Computed values

When DyVO4 [Pbcn] is calculated with hybrid DFT (HSE06) (remark: 4f levels left out), the theoretical band gap is 4.44 eV. Experiment gives DyVO4 (I41/amd) a band gap of 3.65 eV (powder, diffuse reflectance).
We ran r²SCAN+U on Mn1 O5 Sc1 Ti1 [Pbca, orthorhombic] and found that its formation energy is -3.09 eV/atom.
We ran hybrid DFT (HSE06) on F1 K1 Mn1 Mo1 O4 [C2/c, monoclinic] and found that its theoretical band gap is 4.03 eV.
When O2 Pb1 Zr3 [Immm, orthorhombic] is calculated with r²SCAN+rVV10, the density is 8.54 g/cm³, the energy above competing phases is 231 meV/atom, the cohesive energy is 6.34 eV/atom and the states at Fermi level is 0.52 per eV per atom.
When Co6Pd3C [Fmmm] is calculated with DFT (r2SCAN), the shear modulus is 50 GPa and the Young's modulus is 137 GPa.
When ordered Na$_{0.8}$Li$_{0.2}$H [Immm, orthorhombic] is calculated with DFT (r2SCAN), the density is 1.36 g/cm³, the energy above competing phases is 27 meV/atom and the cohesive energy is 2.05 eV/atom.
We ran r²SCAN+U+rVV10 on WSeF2 [Pccn] and found that its formation energy is -1.69 eV/atom.
When Al1 Sb2 Ti5 [I4/mcm, tetragonal] is calculated with DFT (r2SCAN), the theoretical band gap is 0.00 eV.